First-principles data

At the CAM-B3LYP level, hexagonal diamond Si (space group P63/mmc) (-1% biaxial strain in the (11-20) plane) shows a calculated E<sub>g</sub> (direct) of 4.411 eV, an E(ε) − E(0) of 3.342 meV atom⁻¹ and an average in-plane stress (tensile positive) of -2.509 GPa. In the lab, unstrained Si (phase not stated) shows a smallest direct gap of 3.4 eV (4 K).
According to r²SCAN, ordered PbSe<sub>0.5</sub>Te<sub>0.5</sub> (space group P-6m2) has a calculated E<sub>g</sub> (direct) of 1.180 eV. Experimentally, PbSe0.5Te0.5 (alloy, Fm-3m) has a band gap of 0.3 eV (300 K, optical gap).
At the vdW-DF3-opt1 level, CaMg2P2 (space group P-3m1) shows a calculated E<sub>g</sub> (direct) of 2.414 eV.
According to LDA, NaAuS (space group Cmcm) has a calculated E<sub>g</sub> (direct) of 2.185 eV.
At the HSE06+D3(BJ) level, HfTi2S6 (space group P-31m) (-1% biaxial strain in the (0001) plane) shows a calculated E<sub>g</sub> (direct) of 1.510 eV, an E(ε) − E(0) of 2.359 meV atom⁻¹ and an average in-plane stress (tensile positive) of -2.023 GPa.
According to RS-DDH, MgGa<sub>2</sub>GeN<sub>4</sub> (space group I-42m) (-1.5% strain applied along the [001] axis) has a calculated E<sub>g</sub> (direct) of 3.717 eV.
At the SCAN level, davemaoite (CaSiO<sub>3</sub>) (space group Pm-3m) shows a calculated E<sub>g</sub> (direct) of 5.860 eV.
At the HSE03 level, InAlBAs₃ (space group Pmn2₁) shows a calculated E<sub>g</sub> (direct) of 0.894 eV.